the (01-11) MgTiV$_{4}$O$_{9}$ surface in P-3 was studied in r²SCAN, where its vacuum work function equals 3.6 eV.
Within r2SCAN+U, β-calcium chromite is found to have a K$_{0}$ of 194 GPa. Experiment gives it a bulk modulus of 183 GPa (295 K, synchrotron X-ray diffraction to 16.2 GPa).